Simulation summary

PBE gives otavite (CdCO₃) [R3̄c, #167] (-3.6% biaxial strain in the (10-10) plane) a strain energy of 13.09 meV atom⁻¹ and an average of the two in-plane principal stresses (tension taken as positive) of -4.665 GPa. Experimentally, Gd3CuGeS7 (P63) has a = 9.943 Å (hexagonal). PBE+U gives Gd₃CuGeS₇ [P6₃, #173] a cell parameter a of 10.01 Å and a unit-cell edge length c of 5.848 Å. PBEsol predicts that a 2D sheet of LiTa₂S₄ has a cell parameter a of 3.317 Å, an average nearest-neighbor distance of 2.469 Å and an out-of-plane distance between the outermost atoms of 9.496 Å. SevenNet-0+D3(BJ) (machine-learned potential) predicts that ordered Ba₀.₅Sr₀.₅ZrO₃ [Amm2, #38] has a lowest zone-center optical phonon frequency (negative if imaginary) of -29.54 cm^-1. r2SCAN predicts that Ta₄VN₅ [P6̄m2, #187] (+1.6% biaxial strain in the (0001) plane) has a cell parameter a of 2.958 Å, a unit-cell edge length c of 14.12 Å, a ρ of 13.11 g/cm³, an average nearest-neighbor distance of 2.207 Å, a minimum distance from Ta to its nearest neighbors of 2.220 Å and a longest Ta bond length in the first coordination shell of 2.240 Å. PBEsol predicts that PtPd₇Si₄ [Pmm2, #25] (on the lattice of PtNi7Si4) has an average nearest-neighbor distance of 2.330 Å and a mean first-shell distance at the Pd site of 2.545 Å. PBEsol gives MoReS₂Te₂ [Imm2, #44] (+1.2% biaxial strain in the (001) plane) a density of states within about 0.4 eV of the Fermi energy of 0.433 states/eV per atom, a strain energy of 1.790 meV atom⁻¹ and an average of the two in-plane principal stresses (tension taken as positive) of 0.912 GPa. PBE gives NbCr₃C₄ [Pmmm, #47] a formation enthalpy of -0.02 eV atom⁻¹. When unstrained CuInSe2 (I-42d) is measured, the highest zone-centre phonon is 212 cm⁻¹ (unpolarised far-infrared reflectivity). PET-MAD-S 1.6 (machine-learned potential) predicts that CuInSe₂ [P3m1, #156] (+1% biaxial strain in the (0001) plane) (remark: without LO-TO splitting) has a highest-frequency Γ mode without LO–TO splitting of 233 cm^-1. PBEsol predicts that luzonite-type Al₀.₂₅Ga₀.₇₅As has a ρ of 4.888 g/cm³, an average nearest-neighbor distance of 2.454 Å, a cell parameter a of 5.667 Å and a ⟨dNN⟩ (As site, 4-fold coordination) of 2.454 Å. In the lab, unstrained SiC (R3m) shows a volume of 10.33 Å³/atom (diffraction). PET-OMAD-S (machine-learned potential) predicts that 4H-SiC [P63mc] (+1% biaxial strain in the (0001) plane) has a mean atomic volume of 10.5 Å3/atom. PBE+U predicts that MnAl₂F₉ [Cmcm, #63] has a cell parameter a of 7.118 Å, a cell parameter along the b axis of 12.64 Å and a unit-cell edge length c of 7.272 Å. In experiments on Mg0.5Zn0.5O (alloy, P63mc), the band gap is 4.5 eV (film). HSE06@PBE gives ordered Mg₀.₅Zn₀.₅O [Cm, #8] (+4.5% uniaxial strain along [010]) a calculated direct band gap of 3.424 eV. EAM (force field) predicts that Ta₃W₄ [R3, #146] (+4.5% shear strain between [1-100] and [11-20]) has a strain energy of 12.56 meV atom⁻¹ and a shearing stress of 5.476 GPa. PBEsol predicts that Pt6HfSi2 [P-6] (at 9 GPa) has a cell parameter a of 6.759 Å, a unit-cell edge length c of 3.365 Å, a ρ of 17.53 g/cm³, an average nearest-neighbor distance of 2.514 Å and a ⟨dNN⟩ (Hf site, 3-fold coordination) of 2.564 Å. r2SCAN predicts that Sr₂MnO₃F [P4/nmm, #129] has a maximum atom-resolved spin moment of 3.660 Bohr magnetons. LDA predicts that Ni₂NCl [P4̄m2, #115] has a lowest zone-center optical phonon frequency (negative if imaginary) of 140.1 cm^-1. Experiment gives unstrained La2CoO4 (Cmce) a volume of 13.50 Å³/atom (diffraction). MACE-MPA-0 (machine-learned potential) gives K2NiF4-type La₂CoO₄ (-2% biaxial strain in the (110) plane) a mean atomic volume of 13.5 Å3/atom. PBEsol gives AlBNP [P3m1] a lowest zone-center optical phonon frequency (negative if imaginary) of 178.2 cm^-1. HSE06 predicts that a 2D sheet of MoSSe (-1% biaxial strain in its plane) has a calculated band gap of 2.17 eV. r2SCAN gives PbHgSeTe [R3m, #160] (at 0.5 GPa) a mean atomic volume of 28.8 Å3/atom. Experimentally, TiO2 (anatase, I41/amd) at ambient pressure has a smallest direct gap of 3.5 eV. GFN1-xTB (tight binding) gives anatase TiO2 [I41/amd] (at 10 GPa) a calculated direct band gap of 1.673 eV. PBEsol gives Pb₃CdSe₂Te₂ [R3m, #160] (+2.25% shear strain between [11-20] and [1-100]) a hole effective mass mh* harmonically averaged over directions of 0.277 m_0, a strain energy of 0.931 meV atom⁻¹ and a shearing stress of 0.455 GPa. LDA+U gives CuScSn₂O₆ [R3, #146] (on the lattice of CuAlSn2O6) a calculated direct band gap of 0.784 eV.